First-principles data

RbCa(CO3)F in P-62m; r2SCAN meta-GGA; volume: 15.3 Å^3/atom [measured: volume 15.51 Å³/atom (293 K, diffraction)]